With r2SCAN+rVV10, we obtain for Ca₃GaAs₃ in Cmce, No. 64 a net magnetic moment μ of 0.00 μB/atom.
Calculations on NiPd₂F₆ in P4₂/mnm, No. 136 with r²SCAN yield a maximum local magnetic moment of 1.67 μ_B, a magnetization of 0.00 T and an energy by which FM order is favored over the best competing order of -74 meV per magnetic atom.
Calculations on ScCrO₃ in C2, No. 5 with r²SCAN yield an E_f of -3.08 eV per atom.
Calculations on Mn2FeCl6 in Pnnm with r2SCAN+U yield a maximum altermagnetic spin splitting of 0.47 eV, an average AM spin splitting of 0.091 eV and an E(lowest non-altermagnetic order) − E(lowest altermagnetic order) of 9.7 meV per magnetic atom.
Calculations on Tl₂Hg₃S₄ in C2/c, No. 15 with HSE yield a calculated VBM–CBM gap of 2.45 eV. In experiments on it, the optical gap is 2.05 eV (at an unstated temperature).
Calculations on Rb₂AgFeCl₆ in Fm3̄m, No. 225 with r2SCAN+rVV10 yield a magnetization of 0.00 T.
With r²SCAN, we obtain for LiGd₂MgAl₂ in C2/m, No. 12 an E_f of -0.29 eV per atom.
Calculations on CuFe3O6 in R3 (compare: mixture) with RPBE yield a RPBE equilibrium volume of 10.25 Å³ per atom, a formation energy computed using the RPBE functional of -0.940 eV per atom and a highest RPBE on-site magnetic moment of 3.33 μ_B.
With RPBE, we obtain for NaLiBe₂N₂ in Aea2, No. 41 (compare: mixture) a bandgap computed using the RPBE functional of 1.02 eV.
With r2SCAN+U, we obtain for MnAl2O4 spinel in Fd-3m a net magnetic moment μ of 0.00 μB/atom.
Calculations on Cs3CoS3 in Cmcm with r²SCAN yield a calculated VBM–CBM gap of 1.27 eV.
With r2SCAN+rVV10, we obtain for Ag₂SeO₄ in Fddd, No. 70 a ρ of 6.12 g/cm3, an energy above the convex hull of competing phases of -51 meV/atom and a cohesive energy per atom of 3.49 eV per atom.